Computed values

When CrLa2O7Zn2 (P-42_1m, #113) is calculated with PBE+U, the mean atomic volume is 14.6 Å3/atom. When AgAlO8W2 (P2/c, #13) is calculated with PBEsol, the mean atomic volume is 11.4 Å3/atom. We ran MACE-MPA-0 (machine-learned potential) on AlInN2 (R3m) and found that its mean atomic volume is 13.1 Å3/atom. We ran revTPSS on Ta3Ge5 (Pmmm) and found that its mean atomic volume is 16.5 Å3/atom. Experiment gives PdSe (P42/mbc) a volume of 19.50 Å³/atom (153 K, diffraction). We ran SevenNet-l3i5 (machine-learned potential) on PdSe (Fm-3m) and found that its mean atomic volume is 18.9 Å3/atom. When corundum-type O3Rh2 (under biaxial strain of +3% in the (0001) plane) is calculated with PBEsol, the mean atomic volume is 10.7 Å3/atom. We ran MACE-MPA-0 (machine-learned potential) on Al3C4Ta2 (P6_3/mmc, #194) (under biaxial strain of +2% in the (11-20) plane) and found that its mean atomic volume is 11.6 Å3/atom. When Ag4CdO4Sr (C2, #5) is calculated with PBE, the mean atomic volume is 19.0 Å3/atom. When NaSc2AuO4 (C2/m) is calculated with SevenNet-0 (machine-learned potential), the mean atomic volume is 14.4 Å3/atom. When Ag5In3O4 (Pm, #6) is calculated with SevenNet-0 (machine-learned potential), the mean atomic volume is 18.0 Å3/atom. When KNb2O6Y (P4/mmm, #123) is calculated with PET-OMAD-S (machine-learned potential), the mean atomic volume is 12.7 Å3/atom. We ran LDA on Pt2Sn (P6_3/mmc, #194) (under 20 GPa) and found that its mean atomic volume is 15.4 Å3/atom. When MoO6Pb2Ti (I4/m, #87) is calculated with vdW-DF2, the mean atomic volume is 13.6 Å3/atom. When HfN4Nb3 (P-6m2, #187) (under biaxial strain of -1.5% in the (10-10) plane) is calculated with PET-OMAD-S (machine-learned potential), the mean atomic volume is 10.5 Å3/atom. Experiment gives HgSe (F-43m) a volume of 28.15 Å³/atom (diffraction). We ran PBE+D3 on zincblende HgSe and found that its mean atomic volume is 29.6 Å3/atom. Experimentally, MgMn2O4 (I41/amd) has a volume of 10.88 Å³/atom (diffraction). When MgMn2O4 (Fddd, #70) is calculated with PBE, the mean atomic volume is 11.2 Å3/atom. When O3PbTi (P4mm) is measured, the volume is 12.67 Å³/atom (158 K, diffraction). We ran PBE on cubic perovskite O3PbTi and found that its mean atomic volume is 12.5 Å3/atom. We ran PET-MAD-S 1.6 (machine-learned potential) on HfZrO4 (P-4m2) and found that its mean atomic volume is 11.2 Å3/atom. In experiments on Ga7Te10 (R32), the volume is 31.10 Å³/atom (diffraction). When Ga7Te10 (R32) is calculated with MACE-MPA-0 (machine-learned potential), the mean atomic volume is 33.5 Å3/atom. When GeO8SiTi2 (Imm2, #44) (under biaxial strain of -3% in the (001) plane) is calculated with rigid-ion Morse (force field), the mean atomic volume is 9.3 Å3/atom. We ran PBEsol on AuBa2S4Sb (Pmmm, #47) (under 1 GPa) and found that its mean atomic volume is 27.0 Å3/atom. We ran PET-OMAD-S (machine-learned potential) on Ta2Nb2TiC5 (Cm) (-1.2% biaxial strain in the (010) plane) and found that its mean atomic volume is 10.6 Å3/atom. When CoMnY (Imma, #74) (under biaxial strain of +2% in the (001) plane) is calculated with PBEsol, the mean atomic volume is 15.5 Å3/atom. When Al2CoNi (Pmm2, #25) (+1% [001] uniaxial strain) is calculated with PET-MAD-S 1.6 (machine-learned potential), the mean atomic volume is 12.1 Å3/atom.